{"formula": "IrCu3", "sg": "I4/mmm", "xc": "PBEsol", "resistivity ρ at 300 K [μΩ·cm]": 17.6}
{"formula": "Pb4S2SeTe", "sg": "I-4m2, #119", "case": "at 1.5 GPa", "xc": "MS-B86bl", "atomic volume [Å3/atom]": 28.8}
{"formula": "Ga4AlP4Sb", "sg": "Imm2", "case": "-3% biaxial strain in the (001) plane", "xc": "PBEsol", "strain energy per atom [meV atom⁻¹]": 16.12, "mean in-plane stress σ_∥ (positive = tensile) [GPa]": -4.127}
{"formula": "Na2MgCl4", "sg": "Cmmm, #65", "xc": "WC", "ΔE_f [eV atom⁻¹]": -1.90}
{"formula": "Mn2GeS4", "sg": "I-42m, #121", "case": "on the lattice of Mn2GeSe4", "xc": "PBEsol", "magnetic moment [Bohr magnetons per atom]": 0.00}
{"formula": "Ta9Sn2Pb", "sg": "C2/m", "case": "-1.2% biaxial strain in the (100) plane", "xc": "PBEsol", "wavenumber of the lowest-lying optical phonon at the Brillouin zone centre (negative if imaginary) [cm-1]": -33.54}
{"formula": "boron nitride", "sg": "P-6m2, #187", "xc": "GFN1-xTB (tight binding)", "remark": "without LO-TO splitting", "highest-frequency Γ mode without LO–TO splitting [cm-1]": 1255, "experiment": "BN (hexagonal, AA' stacking, P63/mmc): highest zone-centre phonon = 1366 cm⁻¹ (Raman spectroscopy)"}
{"formula": "ZnHg4Se5", "sg": "I-4m2, #119", "xc": "Stillinger-Weber (force field)", "Hill shear modulus [GPa]": 19.89, "E_VRH [GPa]": 53.17, "elastic constant C11 [GPa]": 85.97, "elastic constant C12 [GPa]": 34.53, "elastic constant C13 [GPa]": 43.08, "elastic constant C33 [GPa]": 74.14}